Simulation summary

[HSEsol, Reuss's bound, as under hydrostatic pressure] otavite (CdCO3) (space group R-3c): K_0 = 104 GPa [observed: bulk modulus 97 GPa]
[vdW-DF-cx] Cu2CoSnS4 (space group I-42m): unit-cell edge length a = 5.352 Å, unit-cell edge length c = 10.557 Å [observed: a = 5.396 Å (tetragonal)]
[r²SCAN0] pyrite-type NiS2 (space group #205): Ni spin magnetic moment m_s = 1.61 Bohr magnetons [observed: ordered moment 1.2 μB (for Ni, at 1.5 K, by neutron diffraction, on a powder)]
[PBE] scheelite-type SrMoO4 (space group I41/a) (remark: the highest of several in any direction): longitudinal-optical (LO) phonon frequency at the Brillouin zone center = 884 cm-1
[r²SCANh] C15 YAl2: unit-cell edge length a = 7.849 Å [observed: a = 7.86 Å (MgCu2 type (C15))]
[r²SCAN0] rock-salt KBr (space group Fm-3m) (remark: without LO-TO splitting): highest-frequency Γ mode without LO–TO splitting = 116 cm-1 [observed: KBr (Fm-3m): highest zone-centre phonon 115 cm⁻¹ (film, far-infrared transmission)]
[PBE0] braunite (Mn7SiO12): magnetization M = 1.45 μ_B/atom
[HSE06, corrected for spin-orbit coupling] CdTe: calculated energy band gap = 1.19 eV [observed: band gap 1.44 eV (298 K)]
[PBE+D3] RbBO2 (space group #167): E_form = -2.32 eV per atom [observed: formation enthalpy -971 kJ/mol (298 K)]
[r²SCAN+D3] rutile MnF2 (remark: D3 may have made this false): shear modulus (isotropic average) = 27.8 GPa, polycrystalline Young's modulus E = 76.3 GPa, isotropic Poisson's ratio = 0.372, elastic constant C11 = 109 GPa, elastic constant C12 = 93.4 GPa, elastic constant C13 = 82.0 GPa [observed: shear modulus 31.65 GPa (rutile, 300 K, Hill average of single-crystal constants, pulse ultrasonic), Poisson's ratio 0.343 (rutile, 298 K, Hill average from single-crystal elastic constants, resonance), C11 103 GPa (rutile, single crystal, ultrasonic light diffraction), C12 79.5 GPa (rutile, single crystal, 300 K, ultrasonic velocity), C13 70.9 GPa (295 K, average of earlier room-temperature measurements)]
[PBE] rhombohedral Sb (space group R-3m): longitudinal sound speed c_l = 3.22 km s⁻¹, transverse speed of sound = 1.93 km s⁻¹, θ_D = 191 K [observed: longitudinal speed of sound 3140 m/s, or 3.14 km/s (rhombohedral, 293 K), transverse speed of sound 1800 m/s (295 K), Debye temperature 207 K (calorimetric)]
[r²SCAN+rVV10] K2CrO4 (space group Pnma): highest vibrational frequency at Γ including longitudinal-transverse optical splitting = 992 cm-1
[PBE+D3] rock-salt RbCl: unit-cell edge length a = 6.588 Å [observed: a = 6.54 Å]
[vdW-DF2] hexagonal FeGe: unit-cell edge length a = 5.097 Å, unit-cell edge length c = 4.208 Å [observed: a = 5.003 Å (hexagonal, X-ray diffraction)]
[optB86b-vdW] hexagonal WC (space group #187): unit-cell edge length a = 2.912 Å, unit-cell edge length c = 2.842 Å [observed: a = 2.906, c = 2.839 Å (α, hexagonal)]
[RPBE] CdSiP2 (space group I-42d): elastic constant C33 = 93.7 GPa, elastic constant C44 = 51.6 GPa, elastic constant C66 = 47.4 GPa
[r²SCAN+D4] Ba3NiTa2O9 (space group P-3m1) (remark: in its own antiferromagnetic order): magnetization M = 0.00 μ_B/atom
[HSE06] RbOs2O6 (space group #227): E_form = -1.10 eV per atom
[r²SCAN] Heusler Pd2MnSn: Mn spin magnetic moment m_s = 4.21 Bohr magnetons [observed: ordered moment 4.2 μB (for Mn)]
[optB88-vdW] rutile ZnF2 (space group P42/mnm): atomic volume = 11.9 A^3/atom [observed: volume 11.56 Å³/atom (293 K, diffraction)]
[LDA] Y3Fe5O12 (space group Ia-3d): elastic constant C33 = 270 GPa, elastic constant C44 = 70.9 GPa, elastic constant C66 = 70.9 GPa [observed: C44 76.6 GPa (298 K, ultrasonic velocities)]
[r²SCAN0] T′-Nd2CuO4 (space group #139) (remark: 4f levels left out): calculated energy band gap = 3.88 eV
[AM05] cubic BAs: shear modulus (isotropic average) = 130 GPa, polycrystalline Young's modulus E = 298 GPa, isotropic Poisson's ratio = 0.143, elastic constant C11 = 278 GPa, elastic constant C12 = 69.7 GPa, elastic constant C13 = 69.7 GPa [observed: shear modulus 128 GPa (cubic), Young's modulus 388 GPa (cubic, single crystal), Poisson's ratio 0.22 (cubic), C11 285 GPa (cubic, single crystal, 298 K), C12 79.5 GPa (zinc blende, single crystal, from C11 and literature bulk modulus)]
[BLYP] BN (space group #216): atomic volume = 6.1 A^3/atom [observed: volume 5.91 Å³/atom (diffraction)]
[r²SCAN+D4] t-Na3PS4: highest vibrational frequency at Γ including longitudinal-transverse optical splitting = 564 cm-1
[HSE06, corrected for spin-orbit coupling] wurtz-kesterite Li2ZnSnSe4: calculated lowest direct bandgap = 2.49 eV [observed: band gap 2.0 eV (powder, diffuse reflectance)]
[SCAN] CePt (space group #63): unit-cell edge length a = 3.838 Å, b lattice parameter = 11.133 Å, unit-cell edge length c = 4.334 Å [observed: a = 3.884, b = 10.845, c = 4.516 Å (diffraction, on the paper's own axes)]
[PBEsol] NiSO4 (space group #63): atomic volume = 10.5 A^3/atom [observed: volume 10.68 Å³/atom (diffraction)]
[HLE17] cubic perovskite CsPbCl3, at the r2SCAN+rVV10 geometry: calculated lowest direct bandgap = 3.08 eV
[HSEsol] parascandolaite (KMgF3) (remark: the highest of several): longitudinal-optical (LO) phonon frequency at the Brillouin zone center = 572 cm-1
[PBEsol] Ti2AlC MAX phase (space group P63/mmc) (remark: without LO-TO splitting): highest-frequency Γ mode without LO–TO splitting = 665 cm-1
[rVV10] ZnB12O14(OH)10 (space group #14): atomic volume = 9.0 A^3/atom [observed: volume 8.94 Å³/atom (296 K, diffraction)]